DFT results

Task: estimate the DFT (r2SCAN) result for HfZrTi2P2 (I4mm, #107).
Answer: volume 16.2 Å³/atom

Task: estimate the DFT (r2SCAN) result for BiMg2GaN4 (Pmn2_1, #31).
Answer: volume 13.5 Å³/atom

Task: estimate the r²SCAN+rVV10 result for AgTe5 (P-1) (no spin).
Answer: volume 29.6 Å³/atom

Q: What does DFT (r2SCAN) give for Mg2ZrCu (I4/mmm, #139)?
A: The volume is 19.1 Å³/atom.

Task: estimate the r²SCAN+rVV10 result for CsCl-type ScAu.
Answer: volume 19.1 Å³/atom
When ScAu (Pm-3m) is measured, the volume is 19.14 Å³/atom (diffraction).

Task: estimate the DFT (r2SCAN) result for MgCd2O3 (Cmc2_1, #36).
Answer: volume 14.6 Å³/atom

Task: estimate the DFT (r2SCAN) result for Ba2Zn3In5 (Ibam).
Answer: volume 26.5 Å³/atom

Q: What does DFT (r2SCAN) give for SrAg2SiTe4 (I222, #23)?
A: The volume is 31.1 Å³/atom.

Q: What does r²SCAN+rVV10 give for La2O (P4/mmm, #123)?
A: The volume is 22.7 Å³/atom.

Task: estimate the r²SCAN+rVV10 result for AgTaWO6 (Ima2, #46).
Answer: volume 15.3 Å³/atom

Task: estimate the DFT (r2SCAN) result for Pt2AuZn4 (Cmmm, #65).
Answer: volume 15.8 Å³/atom

Task: estimate the DFT (r2SCAN) result for B2 PdIn.
Answer: volume 17.4 Å³/atom

Q: What does r²SCAN+U give for MgMnFeTaO6 (R3, #146)?
A: The volume is 10.9 Å³/atom.

Q: What does r²SCAN+rVV10 give for Ti3Cu2O (P4_132, #213)?
A: The volume is 12.4 Å³/atom.

Task: estimate the DFT (r2SCAN) result for Li2BeGeSe4 (I-4, #82).
Answer: volume 21.6 Å³/atom

Q: What does DFT (r2SCAN) give for ZnPt3O6 (Cmmm)?
A: The volume is 11.2 Å³/atom.